Calculated properties

crystal; space group; case; functional; remark; calculated band gap [eV]; expt.
cubic aluminium vanadate; F-43m, #216; +1% isotropic strain within the (001) plane; DD-RSH-CAM; -; 8.2; -
InSe; C2/m; -0.75% biaxial strain in the (100) plane; DSH; -; 2.2; unstrained InSe (phase not stated): band gap = 1.2 eV (direct, bulk)
cubic TiCu₇; Fm-3m, #225; using the TiIr₇ cell parameters; HSE; -; 0.0; -
tetragonal Ba₂Ca₂BiTe₂Br; I4/mmm, #139; -; evGW0@PBEsol; -; 1.4; -
monoclinic Sn₅GeSi₂C₂; Cm, #8; -; HISS; -; 0.0; -
tetragonal lutetium oxyiodide; P4/nmm, #129; -; HSE06+D3(BJ); -; 4.2; -
tetragonal AuIn₂; P4/mmm, #123; -; HSE; -; 0.0; AuIn2 (Fm-3m): band gap = 0 eV (a metal, no gap)
orthorhombic ordered Sn₀.₄Ge₀.₃Si₀.₃; Imm2, #44; -; HISS; doubtful; 0.5; -
NaLuP2O6; R3; -; GAM; -; 1.6; -
cubic BeZn₃Te₄; P-43m, #215; -; r2SCAN0; -; 3.7; -
orthorhombic La₂Au₄ZnCd₃; C222, #21; -; WC; -; 0.0; -
NaRb2TlBr6; R-3; -; r²SCAN; -; 1.6; -
cubic TiTaNbIr; F-43m, #216; (001) plane strained biaxially by -1.5%, remaining dimensions unchanged; r²SCAN; -; 0.0; -
wurtzite boron phosphide; -; -; HSE; -; 1.7; BP (adamantine, F-43m): band gap = 2.0 eV (300 K)
cubic Rb₂LiInF₆; Fm-3m, #225; -; HSE12; -; 8.5; -
cubic MgAuAgIn; F-43m, #216; using the MgIrAgIn cell parameters; SCAN; -; 0.0; -